When tetragonal CsIF in I4/mmm is calculated with DFT-r2SCAN, the lattice parameter along the a axis is 4.396 Å, the c lattice constant is 21.38 Å, the density is 4.482 g/cm^3 and the average nearest-neighbor distance is 2.719 Å. When CrSCl in P3m1 is calculated with rev-vdW-DF2, the lattice parameter along the a axis is 3.409 Å, the c lattice constant is 5.757 Å, the density is 3.426 g/cm^3, the average nearest-neighbor distance is 2.372 Å, the d_min(Cr–first shell) is 2.321 Å and the d_max from Cr to its first coordination shell is 2.472 Å. When monoclinic FeCaOTe in P21/m (-1% biaxial strain in the (001) plane) is calculated with DFT-r2SCAN, the lattice parameter along the a axis is 4.050 Å, the cell length b is 6.165 Å, the c lattice constant is 6.767 Å, the density is 4.934 g/cm^3, the average nearest-neighbor distance is 2.289 Å and the d_min(Ca–first shell) is 2.302 Å. When orthorhombic SnSr3Te4 in Pmm2 (-1% uniaxial strain along [001]) is calculated with DFT-HSE06, the lattice parameter along the a axis is 4.686 Å, the cell length b is 13.30 Å, the c lattice constant is 4.677 Å, the density is 5.081 g/cm^3, the average nearest-neighbor distance is 3.240 Å and the d_min(Sn–first shell) is 3.079 Å. We ran DFT-r2SCAN on InGa2AlAs4 in Pm (-1.5% uniaxial strain along [100]) and found that its lattice parameter along the a axis is 6.966 Å, its cell length b is 4.109 Å, its c lattice constant is 7.074 Å, its density is 5.031 g/cm^3, its average nearest-neighbor distance is 2.464 Å and its d_min(Ga–first shell) is 2.437 Å. We ran DFT-PBEsol on Fe10Si in C2/m (spins ferromagnetic) and found that its lattice parameter along the a axis is 11.48 Å, its cell length b is 3.934 Å, its c lattice constant is 6.079 Å, its density is 8.221 g/cm^3, its average nearest-neighbor distance is 2.393 Å and its ∠(a, c) of the conventional cell is 120.3 degrees. We ran HSE06+D3 on AlGa3S4I4 in Cm and found that its lattice parameter along the a axis is 10.44 Å, its cell length b is 7.629 Å, its c lattice constant is 9.168 Å, its density is 3.968 g/cm^3, its average nearest-neighbor distance is 2.357 Å and its ∠(a, c) of the conventional cell is 90.21 degrees. Experimentally, C10H4F3NO2S (P21/c) has a = 6.012 Å (single crystal, 120 K, single-crystal X-ray diffraction, on the paper's own axes). We ran r2SCAN+D3(BJ) on monoclinic C10H4F3NO2S in P21/c (at 4 GPa) and found that its lattice parameter along the a axis is 5.661 Å, its cell length b is 20.97 Å, its c lattice constant is 8.123 Å, its density is 2.226 g/cm^3, its average nearest-neighbor distance is 1.263 Å and its d_min(F–first shell) is 1.343 Å. As measured, unstrained Co3N (hexagonal close-packed) has a density of 7.92 g/cm³. When Co3N in P6322 (-1.5% biaxial strain in the (11-20) plane) is calculated with DFT-PBEsol, the lattice parameter along the a axis is 4.433 Å, the c lattice constant is 4.209 Å, the density is 8.716 g/cm^3, the average nearest-neighbor distance is 1.834 Å, the d_min(Co–first shell) is 1.834 Å and the d_max from Co to its first coordination shell is 1.850 Å. When cubic VTlAgF6 in F-43m (-4.5% biaxial strain in the (111) plane) is calculated with DFT-r2SCAN, the lattice parameter along the a axis is 8.476 Å, the density is 5.254 g/cm^3, the average nearest-neighbor distance is 2.027 Å, the d_min(V–first shell) is 1.842 Å, the d_max from V to its first coordination shell is 1.865 Å and the strain component in the direction normal to (111) is 7.334 %. Experimentally, unstrained Fe3Sn2 (rhombohedral, R-3m) has a = 5.344, c = 19.845 Å. We ran DFT-PBEsol on Fe3Sn2 in R-3m (+1.5% biaxial strain in the (0001) plane) and found that its lattice parameter along the a axis is 5.327 Å, its c lattice constant is 19.27 Å, its density is 8.522 g/cm^3, its average nearest-neighbor distance is 2.575 Å, its d_min(Fe–first shell) is 2.510 Å and its d_max from Fe to its first coordination shell is 2.799 Å. In the lab, C3H5AuClN (P21/m) shows a = 4.463, b = 6.301, c = 10.063 Å (single crystal, 203 K, single-crystal X-ray diffraction, on the paper's own axes). When C3H5AuClN in P21/m (at 8 GPa) is calculated with HSE06+D3, the lattice parameter along the a axis is 3.767 Å, the cell length b is 5.630 Å, the c lattice constant is 9.730 Å, the density is 4.657 g/cm^3, the average nearest-neighbor distance is 1.280 Å and the d_min(C–first shell) is 1.082 Å. When orthorhombic Sr2Ba2Se3Te in Pmmm (+2% biaxial strain in the (001) plane) is calculated with DFT-HSE06, the lattice parameter along the a axis is 4.753 Å, the cell length b is 6.682 Å, the c lattice constant is 9.218 Å, the density is 4.619 g/cm^3, the average nearest-neighbor distance is 3.277 Å and the d_min(Ba–first shell) is 3.228 Å. We ran r2SCAN+rVV10 on trigonal VMo2Se2Te4 in P3m1 (+2% biaxial strain in the (0001) plane) and found that its lattice parameter along the a axis is 3.552 Å, its c lattice constant is 20.76 Å, its density is 6.672 g/cm^3, its average nearest-neighbor distance is 2.667 Å, its d_min(Mo–first shell) is 2.719 Å and its d_max from Mo to its first coordination shell is 2.727 Å. We ran DFT-PBEsol on orthorhombic Pd2Co2Fe3Mn in Amm2 (at 15 GPa) (remark: doubtful) and found that its lattice parameter along the a axis is 2.521 Å, its cell length b is 10.04 Å, its c lattice constant is 7.038 Å, its density is 10.31 g/cm^3, its average nearest-neighbor distance is 2.433 Å and its average distance from the Pd site to its 12 nearest neighbors is 2.545 Å. When rhombohedral GaMn2VO6 in R3 (-0.8% biaxial strain in the (0001) plane) is calculated with DFT-r2SCAN, the lattice parameter along the a axis is 5.021 Å, the c lattice constant is 13.76 Å, the density is 5.413 g/cm^3, the average nearest-neighbor distance is 1.932 Å, the d_min(O–first shell) is 1.911 Å and the d_max from O to its first coordination shell is 2.116 Å.